Ge2Si (C2/m) was studied in PBEsol, where its unit-cell parameter a equals 17.24 Å, its lattice parameter b equals 3.961 Å, its unit-cell parameter c equals 7.921 Å, its density ρ equals 4.375 g/cm3, its mean nearest-neighbour distance equals 2.401 Å and its lattice parameter β (conventional cell) equals 103.3 °.

Sc2SeTe2 (P-6m2) ((0001) biaxial strain, ε = +2%) was studied in PBE, where its out-of-plane strain ε⊥ for the (0001) orientation equals -0.371 %.

Within optB88-vdW, GeSi11 (Pmm2) (+3% strain applied along the [010] axis) is found to have an electron effective mass of 0.30 m_e.

As measured, unstrained Mg3As2 (Pn-3m) has a volume of 22.70 Å³/atom (diffraction). β-magnesium arsenide (P-3m1) ((10-10) biaxial strain, ε = -1%) was studied in PET-MAD-S 1.6+D3(BJ) (machine-learned potential), where its volume per atom equals 20 Å3/atom.

Within PBEsol, RuCoGa2 (Fm-3m) is found to have a volume per atom of 12 Å3/atom.

In experiments on unstrained Cu2CdSnSe4 (tetragonal, I-42m), a = 5.832 Å and the density is 5.78 g/cm³ (calculated from X-ray cell). Within PBEsol, stannite copper cadmium tin selenide ((001) biaxial strain, ε = -0.8%) is found to have a unit-cell parameter a of 5.758 Å, a unit-cell parameter c of 11.52 Å, a density ρ of 5.862 g/cm3, a mean nearest-neighbour distance of 2.443 Å, a minimum distance from Cu to its nearest neighbors of 2.387 Å and a maximum first-shell bond length around copper of 2.387 Å.

Within HSE06@PBE, Li2TaNbO6 (R-3) (under +1.12% shear between [11-20] and [1-100]) (remark: doubtful: the k-points may have missed a band edge, or a crossing of bands) is found to have a calculated band gap of 4.7 eV.

Within rSCAN, Lu2InGaO6 (P-6m2) is found to have an electron effective mass of 0.36 m_e.